## NdCo10Si2 (P4/nmm)
DFT (PBE) results
a-axis lattice constant: 8.335 Å
lattice parameter c: 4.592 Å

## Bi2Sc2Se3Te3 (Cm), at 1.5 GPa
PBE+D3(BJ) results
a-axis lattice constant: 14.19 Å
b-axis lattice constant: 3.848 Å
lattice parameter c: 9.812 Å
crystallographic density Dx: 6.994 g/cm³
mean NN distance: 2.795 Å
minimum first-shell distance around Se: 2.694 Å

## Ag4SeTe (Pc), 1.5 GPa
DFT (r2SCAN) results
a-axis lattice constant: 7.806 Å
b-axis lattice constant: 4.382 Å
lattice parameter c: 8.891 Å
crystallographic density Dx: 8.301 g/cm³
mean NN distance: 2.752 Å
minimum first-shell distance around Te: 2.765 Å

## WSiC2 (P3m1), -1% biaxial strain in the (0001) plane
DFT (PBEsol) results
a-axis lattice constant: 3.061 Å
lattice parameter c: 11.15 Å
crystallographic density Dx: 8.657 g/cm³
mean NN distance: 1.928 Å
minimum first-shell distance around W: 2.007 Å
maximum first-shell bond length around tungsten: 2.097 Å

## WMo3S3Se5 (P3m1)
PBE+D3(BJ) results
a-axis lattice constant: 3.227 Å
lattice parameter c: 24.95 Å
crystallographic density Dx: 7.104 g/cm³
mean NN distance: 2.477 Å
minimum first-shell distance around Mo: 2.409 Å
maximum first-shell bond length around molybdenum: 2.524 Å

## In5Sb4As (R3m), -1.5% strain applied along the [0001] axis
DFT (PBEsol) results
a-axis lattice constant: 4.570 Å
lattice parameter c: 54.90 Å
crystallographic density Dx: 5.699 g/cm³
mean NN distance: 2.758 Å
minimum first-shell distance around As: 2.629 Å
maximum first-shell bond length around arsenic: 2.731 Å

## AgCuAl2O4 (P-6m2), at 9 GPa
DFT (PBEsol) results
a-axis lattice constant: 2.813 Å
lattice parameter c: 11.64 Å
crystallographic density Dx: 6.022 g/cm³
mean NN distance: 1.889 Å
average Ag-site bond length (2 nearest neighbors): 2.065 Å

## BaPbZr2O6 (P4/mmm), 9 GPa
DFT (PBEsol) results
a-axis lattice constant: 4.101 Å
lattice parameter c: 8.197 Å
crystallographic density Dx: 7.505 g/cm³
mean NN distance: 2.215 Å
minimum first-shell distance around O: 2.029 Å
maximum first-shell bond length around oxygen: 2.069 Å

## Fe3In2 (R-3m), +1% biaxial strain in the (0001) plane
DFT (PBEsol) results
a-axis lattice constant: 5.270 Å
lattice parameter c: 19.31 Å
crystallographic density Dx: 8.520 g/cm³
mean NN distance: 2.532 Å
minimum first-shell distance around Fe: 2.427 Å
maximum first-shell bond length around iron: 2.794 Å

## GeSi3 (Pmn21), -0.75% (001) biaxial strain
DFT (PBEsol) results
a-axis lattice constant: 3.852 Å
b-axis lattice constant: 7.708 Å
lattice parameter c: 5.510 Å
crystallographic density Dx: 3.184 g/cm³
mean NN distance: 2.354 Å
minimum first-shell distance around Ge: 2.383 Å

## KRb3Ni2O4 (Amm2), +2.4% (001) biaxial strain
DFT (PBE) results
a-axis lattice constant: 6.077 Å
b-axis lattice constant: 6.083 Å
lattice parameter c: 12.92 Å
crystallographic density Dx: 3.316 g/cm³
mean NN distance: 2.148 Å
minimum first-shell distance around O: 1.697 Å

## hexagonal cupric selenide, -0.75% (0001) biaxial strain
DFT (r2SCAN) results
a-axis lattice constant: 3.957 Å
lattice parameter c: 17.40 Å
crystallographic density Dx: 6.018 g/cm³
mean NN distance: 2.352 Å
minimum first-shell distance around Se: 2.284 Å
maximum first-shell bond length around selenium: 2.465 Å
experiment: unstrained CuSe (klockmannite (covellite type), P63/mmc): a = 3.939, c = 17.25 Å; unstrained CuSe (klockmannite, P63/mmc): density = 5.99 g/cm³ (natural mineral)

## TiPt2Se6 (P-3m1), +1.2% (0001) biaxial strain
PBE+D3(BJ) results
a-axis lattice constant: 3.731 Å
lattice parameter c: 15.46 Å
crystallographic density Dx: 8.121 g/cm³
mean NN distance: 2.543 Å
minimum first-shell distance around Ti: 2.600 Å
maximum first-shell bond length around titanium: 2.600 Å

## La4TeS3O4 (Cm), -0.5% (100) biaxial strain
DFT (PBE) results
a-axis lattice constant: 6.060 Å
b-axis lattice constant: 13.52 Å
lattice parameter c: 6.031 Å
crystallographic density Dx: 5.668 g/cm³
mean NN distance: 2.351 Å
minimum first-shell distance around S: 2.138 Å

## Hf3SnS8 (P-3m1)
PBE+D3(BJ) results
a-axis lattice constant: 3.615 Å
lattice parameter c: 23.11 Å
crystallographic density Dx: 5.784 g/cm³
mean NN distance: 2.546 Å

## antiperovskite tetracobalt nitride, ferromagnetically ordered
DFT (PBEsol) results
a-axis lattice constant: 3.670 Å
crystallographic density Dx: 8.387 g/cm³
mean NN distance: 1.987 Å
experiment: Co4N (Pm-3m): a = 3.738 Å